ZrTiS4 (Cmmm)
functional: PBEsol
volume per atom: 21 Å3/atom

Ge2TeS (P4/mmm)
functional: PBE
volume per atom: 24 Å3/atom

Ge4Si (I-4m2)
functional: HSEsol
remark: doubtful: the step to a band edge, which was taken from another method's bands, may not hold here
computed band gap: 0.9 eV
experiment: Ge0.8Si0.2 (alloy, Fd-3m): band gap 0.86 eV (single crystal)

smithsonite (ZnCO3) (R-3c), -0.8% biaxial strain in the (0001) plane
functional: r2SCAN
remark: without LO-TO splitting
highest-frequency Γ mode without LO–TO splitting: 1424 cm^-1
experiment: unstrained ZnCO3 (R-3c): highest zone-centre phonon 1408 cm⁻¹ (powder, Raman)

W4S5Se3 (Pm), +0.5% biaxial strain in the (001) plane
functional: r2SCAN
direction-averaged hole mass mh (harmonic mean): 0.649 m_e

Ga2InAlP4 (P3m1), P3m1 order with 30% unlike pairs
functional: HSE06@PBE
computed band gap: 1.8 eV

Au (Fm-3m)
functional: PBE
remark: doubtful
elastic stiffness constant C11: 155.6 GPa
elastic stiffness constant C12: 133.4 GPa
VRH Poisson's ratio: 0.435
polycrystalline P-wave velocity: 3.018 km s⁻¹
experiment: C11 186 GPa (fcc, single crystal, 298 K), C12 162.98 GPa (single crystal, 296.5 K), Poisson's ratio 0.42 (fcc), longitudinal speed of sound 3.281 km/s (298 K)

ZrO2 (P42/nmc), +1.5% uniaxial strain along [001]
functional: GW (G0W0 from PBE)
computed lowest direct bandgap: 5.713 eV
experiment: ZrO2 (tetragonal, P42/nmc): smallest direct gap 5.87 eV (film, nanostructure, 5 nm layers in Al2O3 nanolaminate, Al2O3 absorption subtracted, optical transmission and reflection)

Ta2Ru2Ni3Si8 (R3m), +0.5% biaxial strain in the (0001) plane
functional: MACE-MPA-0 (machine-learned potential)
volume per atom: 15 Å3/atom

Na2NiO2 (Cmc21)
functional: PBE
remark: without LO-TO splitting
highest-frequency Γ mode without LO–TO splitting: 567 cm^-1

Ga3AlN2P2 (Cmm2), +1.2% biaxial strain in the (001) plane
functional: MACE-MPA-0 (machine-learned potential)
min. optical phonon freq. at Γ (imag. as negative): 107.7 cm^-1

Cd2HgS2Se (P3m1)
functional: PET-OMAD-S (machine-learned potential)
remark: without LO-TO splitting
highest-frequency Γ mode without LO–TO splitting: 283 cm^-1

1T-HfTe2
functional: r2SCAN+D3(BJ)
volume per atom: 31 Å3/atom

Ge3Si3N8 (Pm), -0.75% biaxial strain in the (100) plane
functional: PBE
maximum first-shell Ge–neighbour separation r_max: 1.865 angstrom
strain perpendicular to the (100) plane: 0.569 %

Ge2HfN4 (Pm), +4.5% biaxial strain in the (010) plane
functional: PET-OMAD-S (machine-learned potential)
strain-induced change in total energy: 51.43 meV per atom
mean biaxial stress (tension positive): 12.88 GPa

WMo2Si6 (C222), +1% biaxial strain in the (010) plane, other dimensions held
functional: PBEsol
avg. NN distance rNN: 2.574 angstrom
shortest Si–neighbor distance in the first coordination shell: 2.563 angstrom
maximum first-shell Si–neighbour separation r_max: 2.691 angstrom